DFT results

At the r2SCAN level, the (111) surface of Pd7Al (space group Fm-3m) shows a surface energy of 1.49 J/m².

According to PBEsol, ThTaN3 (space group Pnma) has a density of 9.51 g/cm³ and an energy above competing phases of 16 meV/atom.

According to r2SCAN, the (201) surface of LaGa6 (space group C2/m) has a surface energy of 0.63 J/m².

At the HSE06 level, rhombohedral Gd<sub>3</sub>O(CO<sub>3</sub>)<sub>3</sub>(OH) (space group R32, no. 155) shows a volume of 11.1 Å³ per atom.

According to r²SCAN, harmonic, orthorhombic Nb<sub>11</sub>RuSi<sub>24</sub> (space group C222, no. 21) (element: Ru) has a root-mean-square displacement of Ru along one axis at 298 K by r2SCAN of 0.067 Å.

At the r2SCAN level, monoclinic CaScAlSiO<sub>6</sub> (space group P2<sub>1</sub>/c, no. 14) shows a density of 3.35 g/cm³, an energy above competing phases of 11 meV/atom and a cohesive energy of 6.59 eV/atom.

At the HSE06 level, rhombohedral Ca<sub>3</sub>Pb<sub>4</sub>Se<sub>7</sub> (space group R3, no. 146) (carriers: holes) shows a hole mass in HSE06, in the lightest direction of 0.40 mₑ, a hole mass in HSE06, in the heaviest direction of 0.49 mₑ, an assured density-of-states mass of the holes in HSE06 of 0.59 mₑ, a complexity factor of the holes in HSE06 of 2.8, an assured complexity factor of the holes in HSE06 of 1.2 and a least vertical distance from the holes' band to the next, near its edge, in HSE06 of 0.22 eV.

At the r²SCAN+U level, orthorhombic La<sub>2</sub>NiO<sub>4</sub> (space group Cmce, no. 64) shows a volume of 13.7 Å³ per atom. Measurements on it find a volume of 13.47 Å³/atom (diffraction).